hexagonal ScSb (scandium antimonide) (P6_3/mmc, hexagonal) by rVV10 (remark: doubtful: it includes the strain energy of another functional's geometry) => heat of formation -0.91 eV atom⁻¹ [measured: ScSb (Fm-3m): formation enthalpy = -224 kJ/mol, or -1.161 eV/atom (298 K, direct synthesis calorimetry)]
Zr6FeSe2 (P-62m) by DFT-PBEsol => heat of formation -0.76 eV atom⁻¹
tetragonal Ta2MoWN2 (P4mm, tetragonal), 1/1 SL by DFT-PBEsol => heat of formation -0.88 eV atom⁻¹
rhombohedral Rh2PtTi2Al2 (R3m, rhombohedral), 1/1 SL by DFT-r2SCAN => heat of formation -0.99 eV atom⁻¹
delta′-NbN (P63/mmc) by DFT-PBEsol => heat of formation -1.32 eV atom⁻¹ [measured: NbN (phase not stated): formation enthalpy = -59 kcal/mol (298 K)]
cubic IrSn2 (Fm-3m, cubic) by DFT-HSE06 (remark: doubtful: it includes the strain energy of another functional's geometry) => heat of formation -0.39 eV atom⁻¹
tetragonal Sr2SiGeO6 (P4/mmm, tetragonal), 1/1 SL by SCAN (remark: doubtful: it includes the strain energy of another functional's geometry) => heat of formation -2.78 eV atom⁻¹
Hf2CoIrNi2Si6 (R3m), 2 + 2 superlattice by PET-OMat-S (machine-learned potential) => heat of formation -0.55 eV atom⁻¹
Cu2GeSe3 (Cc) by PET-OMAD-S (machine-learned potential) => heat of formation -0.23 eV atom⁻¹ [measured: formation enthalpy = -173.9 kJ/mol (powder, 298 K, EMF with a solid Cu+ electrolyte)]
rhombohedral Hf3Ti3Te4Se2 (R32, rhombohedral), 2/2 SL by DFT-r2SCAN => heat of formation -0.89 eV atom⁻¹
ScFeSiSe (C2/m), 2 + 2 superlattice by SevenNet-l3i5 (machine-learned potential) => heat of formation -0.68 eV atom⁻¹
Al3SbTe2 (I4/mmm) by PET-OMAD-S (machine-learned potential) => heat of formation -0.17 eV atom⁻¹
rhombohedral TiNi4 (R-3m, rhombohedral) by DFT (LDA) (remark: doubtful: it includes the strain energy of another functional's geometry) => heat of formation 0.01 eV atom⁻¹
monoclinic NbMoIr2Co4 (C2, monoclinic), 2/2 SL by DFT-PBEsol => heat of formation -0.26 eV atom⁻¹
tetragonal Ta2V2GeSi (P4mm, tetragonal) by mBEEF (remark: doubtful: it includes the strain energy of another functional's geometry) => heat of formation -0.47 eV atom⁻¹
tetragonal YAuCd (P4/mmm, tetragonal) by OFR2 => heat of formation -0.57 eV atom⁻¹
orthorhombic SrCo2Ga2 (Fddd, orthorhombic) by DFT-PBEsol => heat of formation -0.23 eV atom⁻¹
rhombohedral AlSbGa2Se4Te2 (R3m, rhombohedral), 2/2 SL by rev-vdW-DF2 => heat of formation -0.38 eV atom⁻¹
tetragonal MgAl2Se4 (P-42m, tetragonal) by PET-OMAD-S (machine-learned potential) => heat of formation -0.93 eV atom⁻¹
monoclinic TiVB2 (C2/m, monoclinic), 4/4 SL by DFT-PBEsol => heat of formation -0.86 eV atom⁻¹
trigonal Rb2Sn2AsBi (P3m1, trigonal) by TM => heat of formation -0.33 eV atom⁻¹
Tl2K2SeS (Pmc21), 1 + 1 superlattice by rSCAN (remark: doubtful: it includes the strain energy of another functional's geometry) => heat of formation -0.86 eV atom⁻¹
WC-type molybdenum phosphide by DFT-r2SCAN => heat of formation -0.70 eV atom⁻¹
tetragonal AlS (aluminum monosulfide) (I4/mmm, tetragonal) by DFT-PBEsol => heat of formation -0.77 eV atom⁻¹